Calculated properties

Q: What does r²SCAN+rVV10+SOC give for C3HClTe3 [P21/c] (at 4 GPa)?
A: The calculated minimum vertical band gap is 0.993 eV.

Task: estimate the GGA-PBEsol result for Mg6PbO8 [#225].
Answer: wavenumber of the lowest-lying optical phonon at the Brillouin zone centre (negative if imaginary) 143.8 1/cm

Task: estimate the MACE-MPA-0 (machine-learned potential) result for Sr2PbTiO6 [#99] (remark: doubtful: it relaxed to a cell whose proportions differ from the given one's by over 8%).
Answer: second-order elastic constant C44 26.53 GPa, ν (Hill average) 0.306, isotropic aggregate VP 4.602 km/s, polycrystalline transverse sound velocity 2.433 km/s and θD from the mean sound velocity 326.1 K

Q: What does B3LYP give for RbMgCrCl6 [#149] (antiferromagnetic order between adjacent (0001) planes)?
A: The calculated VBM–CBM gap is 4.5 eV.

Task: estimate the r²SCAN result for Sc3Ni [#63].
Answer: enthalpy of formation -0.3 eV per atom

Q: What does PET-OMAD-S (machine-learned potential) give for Mo2Ru5 [R-3m]?
A: The bulk modulus B0 is 295 GPa.

Q: What does PET-OMAD-S (machine-learned potential) give for Ta2NbRu3 [#123] (at 10 GPa)?
A: The average volume per atom is 15 Å^3/atom.

Q: What does HSEsol give for Ta2Nb2CN3 [Cm] (-3% uniaxial strain along [100])?
A: The DOS within ~0.2 eV of EF is 0.250 states/eV per atom.

Task: estimate the rSCAN result for ordered VSe0.25Te1.75 [#156] (lattice parameters set to Mo4SeTe7 values).
Answer: DOS within ~0.4 eV of EF 0.297 states/eV per atom, spin polarisation in the vicinity of the Fermi level 14.89 % and largest single-site spin moment (m_max) 1.202 Bohr magnetons

Task: estimate the PET-OMAD-S+D3(BJ) (machine-learned potential) result for C8H6BrN [#2].
Answer: average volume per atom 11 Å^3/atom
In the lab, it shows a volume of 12.22 Å³/atom (296 K, diffraction).

Q: What does GGA-PBEsol give for Ti2TaNbCo2Al10 [I4/mmm]?
A: The bulk modulus B0 is 136 GPa.

Q: What does r²SCAN give for ZnTaVO6 [#8]?
A: The enthalpy of formation is -2.5 eV per atom.